Simulation summary

With PBEsol+SOC, we obtain for tetragonal divanadium nitride (space group I41/amd, No. 141) a volume per atom of 10.4 A^3/atom.

With r2SCAN, we obtain for tetragonal Ir2Ni4Sn2C (space group P4/mmm, No. 123) a volume per atom of 13.0 A^3/atom.

With LAK, we obtain for tetragonal Tl2TeCl4Br2 (space group I4/mmm, No. 139) a volume per atom of 31.2 A^3/atom.

Calculations on monoclinic Cu2CdSiSe2Te2 (space group C2, No. 5) with r2SCAN yield a volume per atom of 25.1 A^3/atom.

Calculations on GaOBr (space group Pmmn) with LDA yield a volume per atom of 16.9 A^3/atom.

With EAM (force field), we obtain for Co2Pt2Ni3 (space group C2/m) (+2.4% uniaxial strain along [010]) a volume per atom of 11.8 A^3/atom.

With r2SCAN, we obtain for tetragonal Ti4RuFe3 (space group I4/mmm, No. 139) (I4/mmm atomic arrangement with 50% mixed pairs) a volume per atom of 13.2 A^3/atom.

Calculations on CaB6 (space group Pm-3m) with PET-OMat-S (machine-learned potential) yield a volume per atom of 10.2 A^3/atom. Experiment gives it a volume of 10.17 Å³/atom (diffraction).

With PBEsol, we obtain for tetragonal spinel ZnV2O4 (biaxially strained by +3% in the (100) plane) a volume per atom of 10.6 A^3/atom. Experiment gives unstrained ZnV2O4 (Fd-3m) a volume of 10.62 Å³/atom (diffraction).

With LDA, we obtain for tetragonal BaLuCuCoO5 (space group P4mm, No. 99) (remark: doubtful) a volume per atom of 11.4 A^3/atom.

With SevenNet-l3i5 (machine-learned potential), we obtain for tetragonal Zr2CrAg (space group P4/mmm, No. 123) (biaxially strained by -1% in the (001) plane) a volume per atom of 18.4 A^3/atom.

With HSE06, we obtain for TiPt2Al (space group P4/mmm) a volume per atom of 14.6 A^3/atom.

With rMS-RPBEl, we obtain for orthorhombic Ag7Mg (space group Fmmm, No. 69) a volume per atom of 17.4 A^3/atom.

With r2SCAN+rVV10, we obtain for triclinic CdGa2S2Se2 (space group P1, No. 1) a volume per atom of 23.9 A^3/atom.

With r2SCAN+D4, we obtain for triclinic C5H4N2O3Se2 (space group P-1, No. 2) (pressure: 2 GPa) a volume per atom of 10.6 A^3/atom.

Calculations on cubic TiMo3 (space group Fm-3m, No. 225) (biaxially strained by +3% in the (111) plane) with EAM (force field) yield a volume per atom of 16.7 A^3/atom.

Calculations on hexagonal Mg4Nb2S9 (space group P63/m, No. 176) with TM yield a volume per atom of 20.2 A^3/atom.

With rVV10, we obtain for triclinic C14H12CoN2O10 (space group P-1, No. 2) (pressure: 2 GPa) a volume per atom of 8.6 A^3/atom. Measurements on C14H12CoN2O10 (P-1) at ambient pressure find a volume of 9.77 Å³/atom (293 K, diffraction).

With r2SCAN+D3(BJ), we obtain for monoclinic In2Ga2SSe3 (space group Pm, No. 6) (biaxially strained by -3.6% in the (001) plane) a volume per atom of 24.8 A^3/atom.

Calculations on tetragonal Cd2OTe (space group I-42d, No. 122) (biaxially strained by +0.75% in the (100) plane) with PBEsol yield a volume per atom of 23.5 A^3/atom.

Calculations on CsMg2Zn2As3 (space group Pmmm) with PET-MAD-S 1.6 (machine-learned potential) yield a volume per atom of 24.9 A^3/atom.

With LDA, we obtain for tetragonal Mn4Co3Pd (space group P4/mmm, No. 123) (remark: doubtful: it relaxed to a cell whose proportions differ from the given one's by over 8%) a volume per atom of 11.3 A^3/atom.

With r2SCAN, we obtain for MoSi2-type Zr2Pd a volume per atom of 20.0 A^3/atom. Experimentally, it has a volume of 19.87 Å³/atom (diffraction).

Calculations on C15 CaPt2 with r2SCAN yield a volume per atom of 18.7 A^3/atom.